{"compound": "C11b Cr2Al", "space_group": "I4/mmm", "system": "+1.5% uniaxial strain along [001]", "method": "r2SCAN+rVV10", "mean atomic volume [Å³/atom]": 12.3}
{"compound": "87R-SiC", "system": "(0001) in-plane biaxial strain of +1.6%", "method": "r2SCAN+D4", "mean atomic volume [Å³/atom]": 10.6, "measured": "unstrained SiC (R3m): volume 10.35 Å³/atom (diffraction)"}
{"compound": "SiSe2", "space_group": "P21/c, No. 14", "system": "-1% [010] uniaxial strain", "method": "r2SCAN", "mean atomic volume [Å³/atom]": 26.6, "measured": "unstrained SiSe2 (Ibam): volume 28.25 Å³/atom (diffraction)"}
{"compound": "V", "space_group": "Im-3m", "system": "+2% biaxial strain in the (111) plane", "method": "r2SCAN", "mean atomic volume [Å³/atom]": 13.2, "measured": "unstrained V (Im-3m): volume 13.88 Å³/atom (diffraction)"}
{"compound": "Ag2O3", "space_group": "Fdd2, No. 43", "system": "(100) in-plane biaxial strain of -2%", "method": "MACE-MPA-0 (machine-learned potential)", "mean atomic volume [Å³/atom]": 13.1, "measured": "unstrained Ag2O3 (Fdd2): volume 12.36 Å³/atom (diffraction)"}
{"compound": "Al5InAs4P2", "space_group": "P3m1, No. 156", "system": "pressurized to 6 GPa", "method": "PBEsol", "mean atomic volume [Å³/atom]": 21.3}
{"compound": "Sc3In2N5", "space_group": "Immm", "system": "+3% biaxial strain in the (100) plane", "method": "PBEsol", "mean atomic volume [Å³/atom]": 12.3}
{"compound": "AlCu2BO4", "space_group": "I-4, No. 82", "method": "PBEsol", "mean atomic volume [Å³/atom]": 9.4}